Calculations on WMoSe$_{3}$Te [P$\bar{3}$m1] with HSE06 yield a calculated band gap E$_{g}$ of 1.21 eV. With HSE06, we obtain for Au2CdZn [P4/mmm] (started as P4/mmm) a calculated band gap E$_{g}$ of 0.00 eV. Calculations on In$_{4}$GaAlN$_{6}$ [P3] with AM05 yield a calculated band gap E$_{g}$ of 0.48 eV. With r2SCAN, we obtain for Ca$_{2}$ZnSb$_{2}$ [C2/m] (+2% biaxial strain in the (010) plane) (remark: doubtful: the gap is so narrow that the bands may be crossed or inverted) a calculated band gap E$_{g}$ of 0.05 eV. With TM, we obtain for Y$_{2}$Pt$_{5}$P$_{2}$ [P4/mmm] a calculated band gap E$_{g}$ of 0.00 eV. Calculations on hR24-WB$_{3}$ [R$\bar{3}$m] with SCAN yield a calculated band gap E$_{g}$ of 0.00 eV. Calculations on Mg$_{2}$In$_{3}$ [R$\bar{3}$m] (-1.5% biaxial strain in the (11-20) plane) with PBEsol yield a calculated band gap E$_{g}$ of 0.00 eV. Calculations on TaW$_{2}$N$_{3}$ [R32] (on the lattice of TaV2N3) with r2SCAN yield a calculated band gap E$_{g}$ of 0.00 eV. With TASK, we obtain for Hf$_{4}$ZrS$_{10}$ [C2/m] a calculated band gap E$_{g}$ of 1.78 eV. With DSH, we obtain for Mg2Zn2STe3 [R3m] a calculated band gap E$_{g}$ of 2.02 eV. With HSE06, we obtain for CsLi$_{2}$Cl$_{3}$ [P$\bar{4}$m2] a calculated band gap E$_{g}$ of 6.84 eV. With HSE06, we obtain for CsCuSe [Cmcm] a calculated band gap E$_{g}$ of 2.80 eV. Calculations on Si$_{2}$H$_{4}$O$_{2}$SSe [Pc] (at 3 GPa) with HSE06+D3 yield a calculated band gap E$_{g}$ of 4.40 eV. Calculations on Hg$_{4}$PbTe$_{5}$ [R$\bar{3}$m] (on the lattice of Cd4PbTe5) with HISS yield a calculated band gap E$_{g}$ of 0.00 eV. Calculations on Cu$_{4}$P$_{3}$S$_{4}$ [P$\bar{1}$] (-2.4% biaxial strain in the (001) plane, other dimensions held) with HSE06 yield a calculated band gap E$_{g}$ of 2.03 eV. With HSE06+D3(BJ), we obtain for C$_{22}$H$_{15}$Cl$_{2}$O$_{6}$P [P1] a calculated band gap E$_{g}$ of 4.55 eV. With MN12-SX, we obtain for C$_{4}$H$_{8}$N$_{3}$O$_{4}$P [P1] (at 1.5 GPa) a calculated band gap E$_{g}$ of 4.61 eV. Calculations on Cs$_{2}$HgSe$_{2}$ [C2/m] (+2.4% biaxial strain in the (001) plane) with HSE06 yield a calculated band gap E$_{g}$ of 2.48 eV. Experiment gives unstrained Cs2HgSe2 (Pbam) a band gap of 2.9 eV (powder, diffuse reflectance). Calculations on HfTiO$_{4}$ [P$\bar{4}$2$_{1}$m] (+0.5% biaxial strain in the (001) plane) with HSE06 yield a calculated band gap E$_{g}$ of 3.87 eV. As measured, HfTiO4 (orthorhombic, Pbcn) has an optical gap of 3.42 eV (film, annealed, indirect allowed transition, XPS Hf:Ti 0.38:0.62, optical absorption). With HSE06, we obtain for t-HfO$_{2}$ a calculated band gap E$_{g}$ of 6.34 eV. When HfO2 (phase not stated) is measured, the band gap is 6.0 eV. With HSE06, we obtain for Sr$_{2}$Pt$_{4}$AgSb$_{3}$ [P$\bar{4}$m2] a calculated band gap E$_{g}$ of 0.00 eV. Calculations on TaCoNi$_{2}$ [P4/mmm] with HSE06 yield a calculated band gap E$_{g}$ of 0.00 eV. Calculations on A-La$_{2}$O$_{3}$ with r2SCAN+SOC yield a calculated band gap E$_{g}$ of 4.23 eV. As measured, La2O3 (P-3m1) has a band gap of 5.5 eV (optical edge). With HSE06, we obtain for Fe$_{2}$Pt$_{3}$Ni$_{2}$ [C2/m] a calculated band gap E$_{g}$ of 0.00 eV.